Computed values

crystal  symmetry  functional  remark  result  observed
tetragonal YAgSe2  P-421m, no. 113  r²SCAN+rVV10  -  computed band gap 1.3 eV  -
ω-zirconium  P6/mmm, no. 191  r2SCAN meta-GGA  -  volume 23 Å³ per atom  Zr (Im-3m): volume 23.72 Å³/atom (diffraction)
rhombohedral AgPTe2  R-3m, no. 166  r2SCAN meta-GGA  -  width of the hyperbolic range of photon energy 0.00 eV; chroma C* 2; lightness L* 91; redness a* -1; yellowness b* -2; least plasma energy over polarisations 3.99 eV  -
cubic Ag3(SeO4)Cl  P-43m, no. 215  HSE06 hybrid DFT  -  computed band gap 2.2 eV  -
Tl2PbSiS4  Cm  r²SCAN, static, by perturbation theory  -  powder-averaged static d 23.19 pm/V; largest static d for like polarisations 34.82 pm/V  -
orthorhombic Li2MgSiS4  Pnma, no. 62  r2SCAN meta-GGA  -  computed least direct gap 3.99 eV  -
hexagonal TaNbS4  P-6m2, no. 187  r²SCAN+rVV10  -  volume 20 Å³ per atom  -
tetragonal RbK3BH4  P-4m2, no. 115  GGA-PBEsol  -  phonon-limited resistivity at 300 K along the best direction 14.51 μΩ cm; ratio of the highest to the lowest resistivity by direction 164.68; phonon-limited resistivity at 77 K by Ziman's formula 5.07 μΩ cm; rise of the phonon-limited resistivity with temperature at 300 K 0.339 % per K; Drude lifetime of the electrons at 300 K 34.4 fs; plasma energy in PBEsol 2.56 eV  -
triclinic thallium tricyanomethanide  P-1, no. 2  r2SCAN meta-GGA  -  density 3.21 g/cm³; energy above competing phases 391 meV/atom; cohesive energy 5.48 eV/atom  -
CsPd3B  P6/mmm  r2SCAN meta-GGA  -  formation energy 0.0 eV per atom  -
CaSmAlO4  I4mm  r2SCAN meta-GGA  4f moments left out  magnetic moment 0.0 μB per atom  -
Ca4Ga3Si5  P-6m2  r2SCAN meta-GGA  -  lowest plasma frequency of any direction 3.15 eV; highest plasma frequency of any direction 4.15 eV; root-mean-square Fermi velocity 6.11 10⁵ m/s; resistivity times mean free path 21.9 10⁻¹⁶ Ω m²; resistivity times mean free path, along the best axis 19.3 10⁻¹⁶ Ω m²; resistivity times mean free path, along the worst axis 30.1 10⁻¹⁶ Ω m²  -
tetragonal CdZnGeSe4  I-4, no. 82  r²SCAN, of the electrons alone, at long wavelengths  -  birefringence 0.046; refractive index 2.663  -
Y2AsPo5  Amm2  r²SCAN+rVV10  -  magnetic moment 0.0 μB per atom  -
tetragonal Cu4Cd3WS8  I-4m2, no. 119  r2SCAN meta-GGA  -  volume 22 Å³ per atom  -
Hg2Cd  I4/mmm  r²SCAN+rVV10  -  magnetic moment 0.0 μB per atom  -